compound  space group  case  theory  volume [Å³ per atom]  experiment
zincite (ZnO)  -  ε_[112̄0] = -1%, uniaxial  Tersoff (force field)  11.7  unstrained ZnO (P63mc): volume 11.80 Å³/atom (diffraction)
W₄Mo₃  C2/m, no. 12  -  MACE-MPA-0 (machine-learned potential)  15.9  -
Sn₂GeSi₂  R3m, no. 160  -  LDA  25.1  -
MgCdZn₂O₄  Amm2, no. 38  ε_[010] = +0.75%, uniaxial  r2SCAN+D3(BJ)  13.4  -
8H-SiC  -  ε_[0001] = -3%, uniaxial  GFN1-xTB (tight binding)  11.1  unstrained SiC (8-layer polytype, P63mc): volume 10.34 Å³/atom (diffraction)
Mg₂Ni  C2/m, no. 12  at 20 gigapascals  PBE  15.3  Mg2Ni (P6222) at ambient pressure: volume 17.17 Å³/atom (diffraction)
α-CsPbI3  Pm-3m  -  PBE  52.6  CsPbI3 (Pnma): volume 44.39 Å³/atom (293 K, diffraction)
ZrTiSi2  Pmn21  -1.5% uniaxial strain along [100]  PBE  16.3  -
LaB₆  Pm3̄m, no. 221  -  PBE+D3(BJ)  10.0  volume 10.26 Å³/atom (diffraction)
TaNbP₂  P6̄m2, no. 187  at 8 gigapascals  PET-OMAD-S (machine-learned potential)  14.9  -
GaAlP₂  P3m1, no. 156  P3m1 chemical order, 50% hetero-pairs  r2SCAN  20.6  -
TiSi₂O₆  C2, no. 5  ε_[010] = +0.8%, uniaxial  PET-MAD-S 1.6 (machine-learned potential)  14.6  -
Zr10Al3Sb3  P-62m  +2.4% biaxial strain in the (0001) plane  SevenNet-l3i5 (machine-learned potential)  22.4  -
Sn₄Ge₉Si₃  P3m1, no. 156  ε_[0001] = -1.5%, uniaxial  GFN1-xTB (tight binding)  25.6  -
K2Li2AsBr  R3m  at 2 GPa  LDA  27.7  -
ZnGe₂O₅  P1̄, no. 2  -  PBEsol  10.5  -